Measurements on Mg2SiO4 (Pnma) find a volume of 10.34 Å³/atom (diffraction). With PBE+D3, we obtain for forsterite (Mg2SiO4) a volume of 11 Å³ per atom.
Calculations on Au3Cu3Sn2 [Amm2] (+3.38% shear strain between [001] and [100]) with DFT (LDA) yield a density of states within about 0.2 eV of the Fermi level of 0.262 states/eV per atom, an energy relative to the unstrained cell of 2.575 meV/atom and a shear stress of 1.557 GPa.
With DFT-r2SCAN, we obtain for NbWTi2O8 [Cm] (+1% biaxial strain in the (001) plane) a density of states within about 0.4 eV of the Fermi level of 0.157 states/eV per atom, an energy relative to the unstrained cell of 2.988 meV/atom and a mean in-plane stress, positive in tension of 3.949 GPa.
With DFT-PBEsol, we obtain for LaLuAl2O6 [I-42m] (+2.4% uniaxial strain along [001]) an electron effective mass of 0.71 electron masses.
In experiments on unstrained BaTiO3 (tetragonal, P4mm), the band gap is 3.2 eV (approximate). With GW (G0W0 from PBE), we obtain for tetragonal BaTiO3 [P4mm] (+2% biaxial strain in the (110) plane) a calculated band gap of 3.3 eV.
With PET-MAD-S 1.6 (machine-learned potential), we obtain for ZrNb3C4 [R-3m] a volume of 12 Å³ per atom.
Calculations on Ba3O2Se [P-3m1] with LDA (VWN) yield a hole mass (harmonic mean over directions) of 0.756 m_e.
With PBE+U, we obtain for GdYMnSe4 [P21] a formation energy of -1.7 eV per atom.
Calculations on BaSrTiPbO6 [F-43m] with DFT-PBE (remark: doubtful: it includes the strain energy of another functional's geometry) yield a formation energy of -2.4 eV per atom.
With MACE-MPA-0 (machine-learned potential), we obtain for Ba2CaAs2 [Cmc21] a volume of 37 Å³ per atom.
When Mg2Ge (Fm-3m) is measured, the shear modulus is 46.9 GPa (single crystal, isotropic average of measured single-crystal elastic constants), the C11 is 118 GPa (single crystal, 298 K, adiabatic), the C12 is 23 GPa (sound velocities) and the C44 is 46.5 GPa. With MS2, we obtain for antifluorite Mg2Ge a shear modulus (Hill average) of 45.93 GPa, a Young's modulus (Hill average) of 107.8 GPa, an elastic constant C11 of 117.0 GPa, an elastic constant C12 of 24.10 GPa and an elastic constant C44 of 45.59 GPa.
Calculations on LiVS3 [R3c] with DFT-PBE yield a density of 2.891 g/cm³, a mean distance to the nearest neighbour of 2.239 Å, a lattice constant a of 6.149 Å, a lattice constant c of 16.22 Å and a mean distance from the V site to its 3 nearest neighbours of 2.178 Å.
Calculations on GaAlN2 [P3m1] (+1% biaxial strain in the (0001) plane) with HSE06@PBE yield a calculated band gap of 3.5 eV.
Calculations on GaSc5N6 [Cm] with DFT-PBE yield a volume of 13 Å³ per atom.
With DFT-PBEsol, we obtain for PbGeSiN4 [I212121] an electron effective mass of 0.16 electron masses.
Experiment gives AlN (P63mc) a Debye temperature of 1150 K (wurtzite). With DFT-r2SCAN, we obtain for AlN an elastic Debye temperature of 967.0 K.
With DFT (LDA), we obtain for TiV4Si3 [I4/mcm] (+1.2% biaxial strain in the (001) plane) an energy relative to the unstrained cell of 4.925 meV/atom and a mean in-plane stress, positive in tension of 5.248 GPa.
Calculations on Cu2PbSnSe4 [I-4] with PET-OMat-S+D3(BJ) (machine-learned potential) yield a lowest optical phonon at the zone centre (negative if imaginary) of 17.56 cm⁻¹.
With DFT-PBE, we obtain for L12 CuNi3 (remark: doubtful) a density of states within about 0.2 eV of the Fermi level of 1.213 states/eV per atom, a mean Fermi velocity of 2.630 10⁵ m/s and a spin polarisation near the Fermi level of -64.51 %.
With PET-MAD-S 1.6 (machine-learned potential), we obtain for Cs2PtBr3F3 [Fmm2] a lowest optical phonon at the zone centre (negative if imaginary) of -34.09 cm⁻¹.
With PET-MAD-S 1.6 (machine-learned potential), we obtain for HfMo2N3 [P-6m2] a shear modulus (Hill average) of 167.4 GPa, a Young's modulus (Hill average) of 421.0 GPa, an elastic constant C11 of 430.1 GPa, an elastic constant C12 of 168.9 GPa, an elastic constant C13 of 213.9 GPa and an elastic constant C33 of 598.2 GPa.
With DFT-PBEsol, we obtain for Nd2HgSnO6 [P4/mmm] a calculated band gap of 0.0 eV.
With DFT-PBEsol, we obtain for Fe2PtNi [Pmmm] (+3% biaxial strain in the (010) plane) a lattice constant a of 2.688 Å, a lattice constant b of 3.496 Å, a lattice constant c of 5.303 Å, a density of 12.18 g/cm³, a mean distance to the nearest neighbour of 2.507 Å and a shortest distance from Pt to its first shell of neighbours of 2.629 Å.
With DFT-PBEsol, we obtain for Al4P3Sb [Cm] (+3.6% shear strain between [010] and [001]) an electron effective mass of 0.32 electron masses.